Within DFT-HSE06, CaGd2Te4 (space group P2/m) is found to have a computed E_g^dir of 1.22 eV and a computed E_g (with SOC) of 0.95 eV.
Within r²SCAN's bands fitted to HSE06's (with spin-orbit coupling), In2Te2Se (space group Cc) is found to have an input bandgap (HSE06+SOC) of 1.49 eV.
Within DFT-r2SCAN, a (012)-oriented surface of Sc-Ni-Zn compound Sc3Ni2Zn9 (space group Immm) (no spin) is found to have an E_vac − E_F of 4.00 eV.
Within DFT-r2SCAN, the (110) surface of YCo9Si2 (space group I41/amd) is found to have a specific surface energy of 2.21 J/m^2.
CaLa2Cu2O6 (space group I4/mmm) was studied in r²SCAN+U with the gap of HSE06, with independent particles, where its thin-film extinction coefficient (k) at λ = 193 nm equals 0.41 and its Re(ñ) of the film at 193 nm equals 2.47.
ordered Mg1.5Hg0.5Pt (space group P4/mmm) was studied in DFT-r2SCAN, where its atomic volume equals 17.1 Å3/atom.
ErYAl2O6 (space group Pmc21) was studied in DFT-r2SCAN, where its rigidity modulus equals 127 GPa and its E-modulus equals 318 GPa.
Within r²SCAN+U+rVV10, a (11-22)-oriented surface of cesium bismuth manganese chloride (CsBiMnCl6) (space group P312) is found to have a specific surface energy of 0.20 J/m^2.
Within DFT-r2SCAN, ordered Sc2Te2.5Se0.5 (space group C2/m) is found to have a formation energy per atom of -1.44 eV per atom.
the Sc-Ni compound ScNi5 (space group P6/mmm) was studied in DFT-r2SCAN, where its rigidity modulus equals 86 GPa and its E-modulus equals 222 GPa.
A (112)-oriented surface of Pr-Ir-In compound PrIrIn2 (space group Cmcm) was studied in DFT-r2SCAN, where its specific surface energy equals 1.00 J/m^2.
Sn4GeTe4Se (space group R3m) was studied in Boltzmann equation in r²SCAN+rVV10, where its ⟨Γ/ω⟩ (phonon BTE, r2SCAN, 300 K) equals 9.76 %.
A (001)-oriented surface of copper magnesium indium selenide (CuMg2InSe4) (space group Cm) was studied in r²SCAN+rVV10, where its specific surface energy equals 0.54 J/m^2.
Within r²SCAN+rVV10, Cu2ZnSiSeS3 (space group Cm) is found to have a rigidity modulus of 36 GPa and an E-modulus of 95 GPa.
Within DFT-r2SCAN, Y2S3 (space group R-3c) is found to have a computed energy gap of 2.86 eV. In the lab, Y2S3 (monoclinic, P21/m) shows a band gap of 2.58 eV.
Within DFT-r2SCAN, iron gallium silicide (Fe3GaSi2) (space group P4/mmm) is found to have a formation energy per atom of -0.14 eV per atom.
Within DFT-PBEsol, a (100)-oriented surface of La-Ag-In compound LaAgIn5 (space group P4/mmm) is found to have a specific surface energy of 0.74 J/m^2.
Within r²SCAN, from the optical spectrum, calcium zinc germanide (Ca3Zn4Ge4) (space group Immm) is found to have an intraband plasma frequency of 2.42 eV.
Within DFT-HSE06, ordered Mg0.5Zn0.5O (space group Pna21) is found to have a computed E_g^dir of 3.89 eV. As measured, Mg0.5Zn0.5O (alloy, P63mc) has a band gap of 4.5 eV (film).
mercury beryllium telluride (Hg3BeTe4) (space group I-42m) (temperature: 600, bands: hse06, carriers: holes, doping: 19) was studied in derived from AMSET without the carriers' screening of phonons (r²SCAN's bands fitted to HSE06's, with spin-orbit coupling), and from the phonons' Boltzmann equation (r²SCAN+rVV10), where its peak p-type ZT at 600 K with the lattice thermal conductivity scaled from 300 K equals 1.07.
Within a photodiode's simulation (drift-diffusion, with HSE06's gap and AMSET on r²SCAN's bands), ilmenite-type magnesium metastannate is found to have a photodiode cut-off frequency of 20.99 GHz, a bandwidth-efficiency product (BEP) of 20.99 GHz, a photodiode saturation current density of 2534.8 A/cm² and a quantum efficiency η at λ = 213 nm of 100 %.
germanium telluride (space group Cmcm) was studied in r²SCAN+D4, where its density equals 5.33 g/cm3, its E_compound − E_competing phases equals 48 meV per atom and its DOS at E_F equals 0.18 per eV per atom. When GeTe (rhombohedral, low-temperature, R3m) is measured, the density is 6.2 g/cm³ (experimental density).
Within r²SCAN, from the optical spectrum, scandium hafnium nitride (Sc3Hf2N4) (space group P-3m1) is found to have an intraband plasma frequency of 3.08 eV.
The (310) surface of Fe7Pt (space group Im-3m) was studied in DFT-r2SCAN, where its specific surface energy equals 2.50 J/m^2.